Simulation summary

1. CaNiSi3 (Cmmm, #65): TM density of states within about 0.2 eV of the Fermi energy 0.316 states/eV per atom
2. molybdenum monophosphide (P-6m2, #187), (11-20) biaxial strain, ε = -2%: r2SCAN+D3(BJ) density of states within about 0.2 eV of the Fermi energy 0.373 states/eV per atom, mean Fermi speed 6.395 10⁵ m/s, total energy per atom referenced to zero strain 18.21 meV per atom, avg. in-plane stress (+ = tension) -10.31 GPa
3. Co2W (C2/m, #12): HISS density of states within about 0.2 eV of the Fermi energy 0.516 states/eV per atom
4. Ba2Pd2Ag (C2/c), on the lattice of Sr2Pd2Ag: HSE12 density of states within about 0.2 eV of the Fermi energy 0.331 states/eV per atom
5. CuAl2-type iron digermanide: LDA density of states within about 0.2 eV of the Fermi energy 0.639 states/eV per atom, spin polarization near the Fermi level -40.76 %, largest local magnetic moment (spin contribution) 0.934 μB [lab value: ordered moment 1.2 μB (for Fe)]
6. Ti2Co3NiSiGe3 (P1), +2% uniaxial strain along [100], other dimensions held: LDA density of states within about 0.2 eV of the Fermi energy 0.814 states/eV per atom
7. Al4Ni3Ru (P4/mmm, #123): N12-SX density of states within about 0.2 eV of the Fermi energy 0.240 states/eV per atom
8. ordered BaMg0.75Zn0.25 (P4/mmm, #123), (001) biaxial strain, ε = +2.4%: r²SCAN density of states within about 0.2 eV of the Fermi energy 0.804 states/eV per atom, total energy per atom referenced to zero strain 2.981 meV per atom, avg. in-plane stress (+ = tension) 0.509 GPa
9. Mo2Ta3W3 (Immm, #71), uniaxial [001] strain of +1.2%: r²SCAN density of states within about 0.2 eV of the Fermi energy 0.474 states/eV per atom, total energy per atom referenced to zero strain 2.237 meV per atom, uniaxial stress (+ tensile, − compressive) 3.495 GPa
10. zirconium(IV) selenide (R3m, #160): LDA density of states within about 0.2 eV of the Fermi energy 0.586 states/eV per atom, mean Fermi speed 1.563 10⁵ m/s
11. CoTa (Pnma, #62): HISS density of states within about 0.2 eV of the Fermi energy 0.147 states/eV per atom
12. O2PdRh (R-3m, #166): PBEsol density of states within about 0.2 eV of the Fermi energy 0.167 states/eV per atom, mean Fermi speed 5.255 10⁵ m/s
13. InTiTe2 (P4/mmm): HSE06 density of states within about 0.2 eV of the Fermi energy 0.234 states/eV per atom, spin polarization near the Fermi level 3.90 %, largest local magnetic moment (spin contribution) 1.623 μB
14. tin ditelluride (I4/mcm, #140): PBEsol density of states within about 0.2 eV of the Fermi energy 0.225 states/eV per atom, shear modulus (VRH average) 15.81 GPa, E_Hill 42.43 GPa, elastic constant C11 64.11 GPa, elastic constant C12 54.04 GPa, elastic constant C13 33.12 GPa
15. ordered Hf1.5Zr1.5N (R32, #155), 9 GPa: LAK density of states within about 0.2 eV of the Fermi energy 0.649 states/eV per atom
16. CoSc3Zn2 (P4/mmm, #123): vdW-DF-cx density of states within about 0.2 eV of the Fermi energy 0.812 states/eV per atom, largest local magnetic moment (spin contribution) 0.000 μB